Simulation summary

According to rVV10, MnMg2I6 (space group C2/m, #12) (with the lattice vectors of Mg2CaI6) has a softest optical mode frequency at q = 0 (negative if unstable) of 40.26 1/cm.

At the vdW-DF2 level, HfSc2Te4 (space group Cmmm, #65) shows a formation energy per atom of -0.98 eV per atom.

As measured, SnPbO3 (Fd-3m) has a band gap of 2.8 eV (powder, UV-vis diffuse reflectance). At the WC level, SnPbO3 (space group Cmcm, #63) shows a calculated energy band gap of 2.00 eV.

At the HSE12s+SOC level, RbCs2SbF6 (space group Fm-3m, #225) shows a calculated energy band gap of 5.10 eV.

At the GGA-PBEsol level, Al5Zn (space group P-1, #2) (remark: doubtful: the cells may differ in a second way, such as a distortion that only some of them made, so their differences needn't come from the stated change) shows a density of states within about 0.2 eV of the Fermi energy of 0.365 states/eV per atom, a ħω_p (directional average) of 10.73 eV and a direction-averaged ρλ of 6.207 10⁻¹⁶ Ω m².

According to HSE, In5AlAs3Bi3 (space group P3m1, #156) has a calculated energy band gap of 0.00 eV.

According to HISS, MnP-type NiSi (ε_[010] = +1.5%, uniaxial) has a density of states within about 0.2 eV of the Fermi energy of 0.163 states/eV per atom, an E_strain of 1.372 meV per atom and a uniaxial stress (tension positive) of 2.295 GPa.

At the r²SCAN level, Al3Cu2NiScY2 (space group Amm2, #38) shows a volume per atom of 18.0 Å³/atom.

At the GGA-PBEsol level, Al4Ga3P6As (space group R3m, #160) shows an incompressibility of 84 GPa.

According to LDA, Be2CdS2Se (space group Imm2, #44) (ε_[100] = -1.6%, uniaxial) has a calculated minimum direct band gap of 1.504 eV.

At the GGA-PBEsol level, YHf2Al6 (space group P6/mmm) shows a softest optical mode frequency at q = 0 (negative if unstable) of 89.81 1/cm.

At the GGA-PBEsol level, B19 PtMo shows a volume per atom of 14.9 Å³/atom.